Computed values

SnCSi<sub>2</sub>O<sub>8</sub> [C2], +3% biaxial strain in the (010) plane by PBE -> a 6.766 Å, lattice parameter b 6.433 Å, unit-cell edge length c 7.342 Å, density ρ 3.273 g/cm³, ⟨d<sub>NN</sub>⟩ 1.568 Å, d<sub>min</sub>(Sn–first shell) 1.965 Å
MoSSe [Cm], at 1.5 GPa by PBE+D3(BJ) -> a 25.07 Å, lattice parameter b 3.197 Å, unit-cell edge length c 5.533 Å, density ρ 6.354 g/cm³, ⟨d<sub>NN</sub>⟩ 2.436 Å, d<sub>min</sub>(Se–first shell) 2.509 Å
MgCd<sub>2</sub>ZnTe<sub>4</sub> [I-4], -0.5% biaxial strain in the (001) plane by PBE -> a 6.447 Å, unit-cell edge length c 13.04 Å, density ρ 5.057 g/cm³, ⟨d<sub>NN</sub>⟩ 2.744 Å, d<sub>min</sub>(Mg–first shell) 2.807 Å, largest Mg–ligand distance in the first coordination shell 2.807 Å
PbRe2O6 [R-3m], +1.2% uniaxial strain along [0001] by PBE -> a 10.61 Å, unit-cell edge length c 11.44 Å, density ρ 9.044 g/cm³, ⟨d<sub>NN</sub>⟩ 2.004 Å, d<sub>min</sub>(Re–first shell) 1.890 Å, largest Re–ligand distance in the first coordination shell 2.073 Å; vs experiment: unstrained PbRe2O6 (rhombohedral phase I, R-3m): a = 10.37, c = 11.118 Å (300 K, hexagonal setting, powder XRD)
Li<sub>2</sub>PdIn [F-43m], +2% uniaxial strain along [111] by PBE -> a 6.431 Å, density ρ 5.875 g/cm³, ⟨d<sub>NN</sub>⟩ 2.765 Å, d<sub>min</sub>(Pd–first shell) 2.761 Å, largest Pd–ligand distance in the first coordination shell 2.853 Å, mean lateral strain ε<sub>lat</sub> -0.484 %
Cs2HF [R-3m], +2.4% uniaxial strain along [0001] by PBE -> a 4.391 Å, unit-cell edge length c 22.29 Å, density ρ 3.826 g/cm³, ⟨d<sub>NN</sub>⟩ 3.119 Å, d<sub>min</sub>(F–first shell) 3.094 Å, largest F–ligand distance in the first coordination shell 3.094 Å
CuFeCoAu [Pmm2], +1.6% biaxial strain in the (001) plane by PBE -> a 3.031 Å, lattice parameter b 3.074 Å, unit-cell edge length c 5.798 Å, density ρ 11.54 g/cm³, ⟨d<sub>NN</sub>⟩ 2.537 Å, d<sub>min</sub>(Au–first shell) 2.674 Å
SnGe<sub>2</sub>SiO<sub>8</sub> [P-1] by PBEsol -> a 4.474 Å, lattice parameter b 5.302 Å, unit-cell edge length c 5.303 Å, density ρ 6.023 g/cm³, ⟨d<sub>NN</sub>⟩ 1.844 Å, d<sub>min</sub>(O–first shell) 1.786 Å
Al<sub>6</sub>ScInN<sub>8</sub> [R-3m], -1% biaxial strain in the (0001) plane by PBE -> a 2.949 Å, unit-cell edge length c 58.82 Å, density ρ 4.879 g/cm³, ⟨d<sub>NN</sub>⟩ 2.073 Å, d<sub>min</sub>(Al–first shell) 2.034 Å, largest Al–ligand distance in the first coordination shell 2.069 Å
Pt6ZnSn [P4/mmm] by PBE -> a 5.648 Å, unit-cell edge length c 3.997 Å, density ρ 17.64 g/cm³, ⟨d<sub>NN</sub>⟩ 2.793 Å, d<sub>min</sub>(Sn–first shell) 2.824 Å, largest Sn–ligand distance in the first coordination shell 2.853 Å
MoSiC<sub>2</sub> [P6<sub>3</sub>mc] by PBEsol -> a 3.091 Å, unit-cell edge length c 11.12 Å, density ρ 5.347 g/cm³, ⟨d<sub>NN</sub>⟩ 1.925 Å, d<sub>min</sub>(Si–first shell) 1.873 Å, largest Si–ligand distance in the first coordination shell 1.942 Å
WCrGe<sub>2</sub>Si<sub>2</sub> [Amm2], +1% biaxial strain in the (001) plane by PBE -> a 4.616 Å, lattice parameter b 4.619 Å, unit-cell edge length c 7.926 Å, density ρ 8.592 g/cm³, ⟨d<sub>NN</sub>⟩ 2.590 Å, d<sub>min</sub>(W–first shell) 2.623 Å
InB<sub>7</sub>P<sub>8</sub> [Pmm2], at 6 GPa by r2SCAN+D3(BJ) -> a 3.227 Å, lattice parameter b 6.421 Å, unit-cell edge length c 11.58 Å, density ρ 3.034 g/cm³, ⟨d<sub>NN</sub>⟩ 1.859 Å, d<sub>min</sub>(B–first shell) 1.753 Å
V<sub>2</sub>FeZn<sub>3</sub> [P6<sub>3</sub>/mmc] by PBE -> a 4.825 Å, unit-cell edge length c 16.15 Å
Li2P3 [C2/m], at 6 GPa by PBE+D3(BJ) -> a 5.642 Å, lattice parameter b 14.82 Å, unit-cell edge length c 4.187 Å, density ρ 2.212 g/cm³, ⟨d<sub>NN</sub>⟩ 2.201 Å, d<sub>min</sub>(Li–first shell) 2.236 Å
Zr<sub>5</sub>TaC<sub>4</sub> [P3m1], at 3 GPa by r2SCAN -> a 3.279 Å, unit-cell edge length c 16.24 Å, density ρ 7.523 g/cm³, ⟨d<sub>NN</sub>⟩ 2.241 Å, d<sub>min</sub>(Zr–first shell) 2.229 Å, largest Zr–ligand distance in the first coordination shell 2.395 Å
Ni<sub>3</sub>O<sub>4</sub> [Fd-3m] by PBEsol -> a 8.012 Å, density ρ 6.200 g/cm³, ⟨d<sub>NN</sub>⟩ 1.891 Å, d<sub>min</sub>(O–first shell) 1.877 Å, largest O–ligand distance in the first coordination shell 1.924 Å
2H-MoTe<sub>2</sub> [P6<sub>3</sub>/mmc], at 1 GPa by rev-vdW-DF2 -> a 3.517 Å, unit-cell edge length c 13.85 Å, density ρ 7.860 g/cm³, ⟨d<sub>NN</sub>⟩ 2.726 Å, d<sub>min</sub>(Te–first shell) 2.726 Å, largest Te–ligand distance in the first coordination shell 2.726 Å; vs experiment: MoTe2 (hexagonal, P63/mmc) at ambient pressure: density = 7.7 g/cm³ (298 K); MoTe2 (P63/mmc) at ambient pressure: a = 3.52, c = 13.91 Å (single crystal, 100 K, single-crystal X-ray diffraction)
SnMnFe<sub>3</sub>O<sub>7</sub> [P6<sub>3</sub>] by PBE+U -> a 8.107 Å, unit-cell edge length c 5.102 Å
BaGd<sub>2</sub>PdO<sub>5</sub> [P4/mbm] by PBE+U -> a 6.667 Å, unit-cell edge length c 5.928 Å; vs experiment: a = 6.608, c = 5.873 Å (diffraction)
NaCl-type LiI, at 3 GPa by r2SCAN -> a 5.783 Å, density ρ 4.596 g/cm³, ⟨d<sub>NN</sub>⟩ 2.892 Å, d<sub>min</sub>(Li–first shell) 2.892 Å, largest Li–ligand distance in the first coordination shell 2.892 Å, relative volume change -10.21 %; vs experiment: LiI (Fm-3m) at ambient pressure: density = 4.06 g/cm³ (298 K); LiI (rock salt, Fm-3m) at ambient pressure: a = 6 Å (X-ray diffraction)
CsKH<sub>6</sub>SnO<sub>6</sub> [R3] by r2SCAN -> a 6.945 Å, unit-cell edge length c 12.55 Å, density ρ 3.732 g/cm³, ⟨d<sub>NN</sub>⟩ 1.297 Å, d<sub>min</sub>(O–first shell) 0.978 Å, largest O–ligand distance in the first coordination shell 0.980 Å
InGa<sub>3</sub>Te<sub>2</sub>Se<sub>2</sub> [P3m1], -0.8% biaxial strain in the (0001) plane by PBE+D3(BJ) -> a 3.960 Å, unit-cell edge length c 16.57 Å, density ρ 5.438 g/cm³, ⟨d<sub>NN</sub>⟩ 2.574 Å, d<sub>min</sub>(In–first shell) 2.609 Å, largest In–ligand distance in the first coordination shell 2.645 Å
ordered Si<sub>0.75</sub>Ge<sub>0.25</sub>O<sub>2</sub> [Pmmm], +0.5% uniaxial strain along [100] by r2SCAN -> a 2.738 Å, lattice parameter b 5.980 Å, unit-cell edge length c 6.009 Å, density ρ 4.809 g/cm³, ⟨d<sub>NN</sub>⟩ 1.784 Å, d<sub>min</sub>(O–first shell) 1.766 Å